Computed values

Compound; Space group; Case; Theory; Result; experimental value
fcc La; Fm-3m; -; DFT-r2SCAN; "mass density 6.24 g cm⁻³; decomposition energy ΔE_d (compound minus competing phases) 12 meV atom⁻¹; cohesive energy of the solid 3.92 eV per atom; total DOS at the Fermi energy 1.97 per eV per atom"; "density = 6.17 g/cm³ (β (cubic)); La (P63/mmc): cohesive energy = 431 kJ/mol (atomisation enthalpy)"
titanium monosulfide (TiS); P-6m2, No. 187; -; DFT-r2SCAN; total magnetic moment per atom 0.00 μB per atom; -
Ba2MgC6O6N6; R-3, No. 148; -; DFT-HSE06; computed band gap 5.69 eV; -
Cu2MgSiS4; Pmn21; -; DFT-r2SCAN; "modulus of elasticity in shear 31 GPa; Young's modulus 83 GPa"; -
NbNiAs; Pnma, No. 62; double counting: fixed, bands: pbesol, kelvin: 600; PBEsol+DMFT at 600 K with a fixed double counting; spectral weight on magnetic ions normalised to the total at the poorer edge of the DMFT energy gap, assigned 0 if there is no gap or a broad band sets it 0.00 %; -
MnPd7; Fm-3m, No. 225; -; DFT-r2SCAN; "mass density 11.12 g cm⁻³; decomposition energy ΔE_d (compound minus competing phases) -1 meV atom⁻¹; cohesive energy of the solid 4.18 eV per atom"; -
L10 MnGa (201) surface; -; -; DFT-r2SCAN; specific surface energy 1.39 J m⁻²; -
Mg2HgZn2Se5; I-4m2, No. 119; -; G0W0@r²SCAN, before the exciton; computed fundamental gap from G0W0 without electron–hole interaction 2.23 eV; -
scheelite-type sodium perrhenate; -; -; DFT-HSE06; computed band gap 5.14 eV; -
WSi; P213; -; DFT-r2SCAN; computed band gap 0.00 eV; -
Zr2Co17; R-3m, No. 166; -; DFT-r2SCAN; total magnetic moment per atom 1.45 μB per atom; -
LiUO2(PO4)·4H2O; P4/n, No. 85; -; r²SCAN+rVV10; "modulus of elasticity in shear 16 GPa; Young's modulus 43 GPa"; -
Ba3V2O7; I4/mmm; -; r²SCAN+U; bulk elastic modulus 116 GPa; -
Ba2V3O9; P21, No. 4; -; r²SCAN+U; size of the bipolar splitting 0.00 eV; -
calcium iridate (CaIrO3); Pnma, No. 62; -; DFT-r2SCAN; V/N 11.4 Å³ per atom; CaIrO3 (Cmcm): volume = 11.31 Å³/atom (293 K, diffraction)
MnNb2O6; Pbcn; -; DFT-r2SCAN; "largest site-resolved magnetic moment 4.11 μ_B; saturation magnetisation μ_0M_s 0.00 T; energy gain of the FM state over the most stable alternative spin configuration -3 meV per magnetic atom"; -
Mg3ZnS4; P-43m, No. 215; -; DFT-r2SCAN; total magnetic moment per atom 0.00 μB per atom; -
Sr2InOsO6; P21/c; -; DFT-HSE06; "largest site-resolved magnetic moment 1.44 μ_B; saturation magnetisation μ_0M_s 0.00 T; energy gain of the FM state over the most stable alternative spin configuration -9 meV per magnetic atom"; ordered moment = 1.77 μB (powder, for Os, neutron diffraction)
Fe3Co (211) surface; P4/mmm, No. 123; -; DFT-r2SCAN; specific surface energy 2.88 J m⁻²; -
LaTiGe; P4/nmm, No. 129; -; DFT-PBEsol; "mass density 6.44 g cm⁻³; decomposition energy ΔE_d (compound minus competing phases) 32 meV atom⁻¹; total DOS at the Fermi energy 1.35 per eV per atom"; -
Sc3Al5O12; Ia-3d, No. 230; -; evGW0 from r²SCAN; evGW0 direct band gap 7.58 eV; -
CdGa4Sb4Se; Pmn21, No. 31; -; r²SCAN+rVV10; "modulus of elasticity in shear 29 GPa; Young's modulus 74 GPa"; -
MnNi3Ga; Immm, No. 71; -; DFT-r2SCAN; bulk elastic modulus 176 GPa; -
CaMg5; P-62m, No. 189; -; DFT-r2SCAN; bulk elastic modulus 27 GPa; -